Computed values

In experiments on CuGaI4 (I-4), the volume is 35.91 Å³/atom (diffraction). r²SCAN+rVV10 gives CuGaI₄ (I4̄2m) a mean atomic volume of 35 Å³ per atom.
r²SCAN gives AgAl(SeO₄)₂ (C2/m) a mass per unit volume of 4.49 g cm⁻³, an energy above the convex hull of competing phases of 0 meV/atom and a cohesive energy (E_coh) of 4.02 eV per atom.
r²SCAN predicts that Cs4AgBiSe (R3m) has a magnetic moment per atom of 0.0 μ_B/atom.
r²SCAN predicts that RbNaAu (P4/nmm) has a heat of formation of -0.2 eV per atom.
GGA-PBE gives cubic antiperovskite K₃OCl a magnetic moment per atom of 0.0 μ_B/atom.
r²SCAN predicts that TaCo3BeB (P6/mmm) has a mean atomic volume of 10 Å³ per atom.
the learned potential PET-OMATPES predicts that Li₂EuPb (Fm3̄m) has a MLIP energy of the lowest competing structure found relative to the crystal (both relaxed with the same MLIP) of 28 meV/atom.
r²SCAN+rVV10 gives ordered K₀.₂Li₀.₈Br (I4̄) a mass per unit volume of 2.79 g cm⁻³, an energy above the convex hull of competing phases of 55 meV/atom and a cohesive energy (E_coh) of 3.21 eV per atom.
In the lab, AlPO4 (hexagonal, P3121) shows a formation enthalpy of -1734 kJ/mol (298.15 K). r²SCAN0 gives AlPO₄ (Cc) a heat of formation of -2.9 eV per atom.
r²SCAN gives Li₄BrF₃ (P6̄2c) a mean atomic volume of 15 Å³ per atom.
r²SCAN+rVV10 gives Rb₂CuRhI₆ (Fm3̄m) a mean atomic volume of 34 Å³ per atom.
GGA-PBE predicts that Pd7Pt2Pb (Cmmm) has a mass per unit volume of 13.81 g cm⁻³, an energy above the convex hull of competing phases of 26 meV/atom, a cohesive energy (E_coh) of 4.10 eV per atom and a DOS at the Fermi level of 1.57 per eV per atom.
HSE gives PbLu₂F₈ (P2₁/m) a calculated band-gap energy of 7.2 eV.
r²SCAN+D4 gives PNH₂F₂ (P2₁/m) a magnetic moment per atom of 0.0 μ_B/atom.
r²SCAN+rVV10 predicts that LiCuPdI6 (R3) has a heat of formation of -0.4 eV per atom.
As measured, RbUF6 (C2/m) has a formation enthalpy of -2720 kJ/mol (298.15 K, solution calorimetry). r²SCAN+rVV10 gives RbUF₆ (Cmme) a heat of formation of -3.7 eV per atom.
r²SCAN+U gives Fe₉MoO₁₆ (P3m1) a magnetic moment per atom of 0.5 μ_B/atom.
Experiment gives NaGdS2 (R-3m) a saturation moment per atom of 1.8 μB (powder, 0.5 K, SQUID magnetometry). r²SCAN+rVV10 predicts that NaGdS2 (R-3m) has a maximum magnetic moment on an individual atom of 6.96 μB, a μ0M of 0.00 T and an energy of the lowest non-ferromagnetic order relative to the ferromagnetic state of -2 meV per magnetic atom.
r²SCAN+U predicts that MgFe₂F₇ (P1̄) has a maximum magnetic moment on an individual atom of 4.06 μB, a μ0M of 0.40 T and an energy of the lowest non-ferromagnetic order relative to the ferromagnetic state of -44 meV per magnetic atom.
Experiment gives Mo2B (I4/mcm) a volume of 12.15 Å³/atom (diffraction). r²SCAN predicts that CuAl2-type Mo₂B (NM calculation) has a mean atomic volume of 12 Å³ per atom.
Experiment gives SnCl2 (Pnma) a band gap of 3.9 eV. HSE predicts that PbCl2-type SnCl₂ has a calculated band-gap energy of 3.5 eV.
GGA-PBE gives NaSnN (P63mc) a mass per unit volume of 4.78 g cm⁻³, an energy above the convex hull of competing phases of 82 meV/atom and a cohesive energy (E_coh) of 3.25 eV per atom.
HSE predicts that Li₃AlSe₃ (Cm) has a calculated Eg^dir of 3.28 eV, a mass per unit volume of 3.15 g cm⁻³ and an energy above the convex hull of competing phases of 37 meV/atom.
r²SCAN gives Be₄UN₄ (I4/m) a heat of formation of -1.2 eV per atom.
GGA-PBE predicts that AlSbO4 (Pnc2) has a mean atomic volume of 10 Å³ per atom.
r²SCAN gives V₆Ir₆Be₂Ge₅ (P3m1) a magnetic moment per atom of 0.0 μ_B/atom.
r²SCAN predicts that Mg₃Fe₃O₄(BO₃)₂ (P2/m) has a mean atomic volume of 10 Å³ per atom.
GGA-PBEsol predicts that Tl₂Cu₃InTe₄ (P4₂/mcm) has a heat of formation of -0.1 eV per atom.
r²SCAN gives Mn₆Fe₃Ga (I4₁md) a magnetic moment per atom of 0.0 μ_B/atom.
r²SCANh predicts that LiCaN (F-43m) has a magnetic moment per atom of 0.0 μ_B/atom.
GGA-PBE predicts that LiMgPtSb (F4̄3m) has a magnetic moment per atom of 0.0 μ_B/atom.
r²SCAN gives Au₈In₄Al₇ (Pm) a heat of formation of -0.3 eV per atom.